Calculated properties

formula  symmetry  case  method  remark  atomic volume [Å³ per atom]  lab value
NiAs-type titanium(II) selenide  -  -  DFT (r2SCAN)  -  17.2  volume = 17.06 Å³/atom (diffraction)
orthorhombic Al$_2$GaN$_3$  Amm2  -  DFT-PBEsol  -  10.2  -
VTi5C6  C2/m  -  DFT-PBEsol  -  9.7  -
Ni4AuIn  C2/m  at 5 GPa  DFT (r2SCAN)  -  12.8  -
monoclinic Ga$_2$F$_3$  C2/m  at 4 GPa  PET-OMAD-S (machine-learned potential)  -  13.2  -
tetragonal SnZn$_2$SiAs$_4$  I$\bar{4}$  -  WC  -  23.6  -
hexagonal CaBaNH  P6$_3$mc  -  TM  -  19.1  -
tetragonal ditantalum boride  I4/mcm  -  PET-OMAD-S (machine-learned potential)  -  13.4  volume = 13.56 Å³/atom (diffraction)
tetragonal Ga$_5$IrNb  P4/mmm  -  PET-OMat-S (machine-learned potential)  -  16.9  -
hexagonal indium monoarsenide  P$\bar{6}$m2  -  mBEEF  -  21.8  InAs (F-43m): volume = 27.79 Å³/atom (diffraction)
orthorhombic CrPSiO  Pmc2$_1$  -  PET-OMat-S (machine-learned potential)  not the ground state  17.9  -
cubic ZnMgSc$_6$O$_2$  Fm$\bar{3}$m  +0.8% biaxial strain in the (110) plane  DFT-PBEsol  -  17.0  -